Simulation summary

## Rb2PtH4 (I4/mmm), cell parameters taken from K2PtH4
hybrid DFT (HSE06) results
theoretical direct band gap: 4.016 eV

## TiRuIrAl (P4mm)
DFT (PBEsol) results
elastic tensor component C44: 122.5 GPa
νH: 0.312
longitudinal wave velocity of the polycrystalline aggregate: 5.822 km s⁻¹
vt (polycrystal): 3.043 km s⁻¹
elastic Debye temperature θD: 422.3 K

## platinum (Pt)
DFT (LDA) results
compression modulus: 301 GPa
observed: bulk modulus 277 GPa (equation of state from compression to 100 GPa)

## Hf2ZrTiO8 (P-42m)
DFT (PBE) results
cell parameter a: 5.087 Å
cell parameter along the c axis: 5.090 Å
density: 7.867 g cm⁻³
average nearest-neighbor distance: 2.007 Å

## Mo3Fe3Sn2 (R-3m)
MACE-MPA-0 (machine-learned potential) results
elastic tensor component C44: 27.30 GPa
νH: 0.427
longitudinal wave velocity of the polycrystalline aggregate: 4.769 km s⁻¹
vt (polycrystal): 1.697 km s⁻¹
elastic Debye temperature θD: 233.3 K

## BiVC2 (P6_3mc), -2.4% biaxial strain parallel to (0001)
SevenNet-0+D3(BJ) (machine-learned potential) results
remark: doubtful: it relaxed to a cell whose proportions differ from the given one's by over 8%; without LO-TO splitting
highest optical phonon frequency at Γ: 837 cm⁻¹

## Ni2AlO4 (Fd-3m)
DFT (PBEsol) results
formation energy from the elements: -1.5 eV per atom

## IrWO5 (Amm2), -0.8% biaxial strain parallel to (001)
MACE-MPA-0 (machine-learned potential) results
volume per atom: 14 Å^3/atom

## ScCu2InO4 (P2/m)
MACE-MPA-0 (machine-learned potential) results
modulus of rigidity (Hill average): 34.83 GPa
Young's modulus (Voigt–Reuss–Hill average): 95.24 GPa

## BST50 (BaSrTi2O6) (P4mm), (001) plane strained biaxially by +3%, remaining dimensions unchanged
DFT (PBEsol) results
theoretical bandgap: 1.7 eV
observed: BaSrTi2O6 (alloy, Pm-3m): band gap 3.46 eV (film, optical absorption edge)

## CsSn2AsBr2 (P-6m2)
DFT (PBEsol) results
density: 5.186 g cm⁻³
average nearest-neighbor distance: 3.138 Å
cell parameter a: 4.223 Å
cell parameter along the c axis: 12.54 Å
average distance from the Cs site to its 6 nearest neighbors: 3.456 Å

## ordered Na0.5Li0.5Si (Imm2), under 1.5 GPa
DFT (PBE) results
distance from sodium to the furthest atom in its first coordination sphere: 3.154 Å
volume change: -8.823 %

## ordered AlP0.5As0.5 (P3m1), -0.75% biaxial strain parallel to (0001)
DFT (PBEsol) results
ε(0): 11

## CuAu-I ordered InGaAs2 (P-4m2), -1.5% biaxial strain in the (001) plane
DFT (PBE) results
volume per atom: 26 Å^3/atom

## zinc-blende CrSb (F-43m)
PET-OMat-S (machine-learned potential) results
energy relative to the P63/mmc phase: 498.0 meV/atom

## HfSnO4 (P-4m2)
SevenNet-l3i5 (machine-learned potential) results
volume per atom: 12 Å^3/atom

## PbSnPBi (R3m)
DFT (PBE) results
cell parameter a: 4.887 Å
cell parameter along the c axis: 20.29 Å
density: 6.718 g cm⁻³
average nearest-neighbor distance: 2.810 Å

## AlB3P4 (Imm2)
PBE+D3(BJ) results
formation energy from the elements: 0.2 eV per atom

## ZnHfO3 (R3c)
SevenNet-0 (machine-learned potential) results
compression modulus: 182 GPa

## Li2CuSb (Fm-3m)
DFT (PBEsol) results
density of states within about 0.2 eV of the Fermi energy: 0.322 states/eV per atom
average Fermi velocity: 6.535 10⁵ m/s
elastic tensor component C11: 37.81 GPa
elastic tensor component C12: 57.93 GPa
elastic tensor component C44: 55.53 GPa

## Mo2Pt (R32)
WC results
density of states within about 0.2 eV of the Fermi energy: 0.836 states/eV per atom

## B33 CuZr, +3% strain along [001], no Poisson relaxation
vdW-DF-cx results
theoretical bandgap: 0.0 eV

## CoZnO2 (P3m1), -1% biaxial strain parallel to (0001)
rigid-ion Morse (force field) results
remark: not the ground state
volume per atom: 12 Å^3/atom

## SnGe2SeTe2 (P3m1)
rev-vdW-DF2 results
volume per atom: 28 Å^3/atom

## InF3 (Pm-3m), -3% biaxial strain in the (110) plane
DFT (PBE) results
volume per atom: 18 Å^3/atom
observed: unstrained InF3 (R-3c): volume 15.19 Å³/atom (diffraction)

## η2-AlCu (C2/m), +1.6% biaxial strain parallel to (100)
DFT (PBE) results
volume per atom: 14 Å^3/atom
observed: unstrained AlCu (C2/m): volume 14.03 Å³/atom (diffraction)

## Ca2H2ClBr (P4mm)
PBE+D2 results
average electronic part of the relative permittivity: 4.012

## AuCuPtSn (F-43m)
DFT (LDA) results
density of states within about 0.2 eV of the Fermi energy: 0.439 states/eV per atom
average Fermi velocity: 8.127 10⁵ m/s

## ordered CdS0.5Te0.5 (R3m)
HSEsol results
theoretical direct band gap: 0.783 eV

## alpha-tellurium dioxide (P4_12_12)
DFT (PBEsol) results
remark: doubtful
harmonic average of the effective mass of holes over crystal directions: 1.835 m_0

## PtAu (Fd-3m)
rSCAN results
density of states within about 0.4 eV of the Fermi energy: 0.572 states/eV per atom

## CoNiGeSi (P2_1), -1% biaxial strain parallel to (100)
PET-OMat-S (machine-learned potential) results
ΔE vs. the undeformed cell: 1.734 meV/atom
average in-plane stress (tensile positive): -2.373 GPa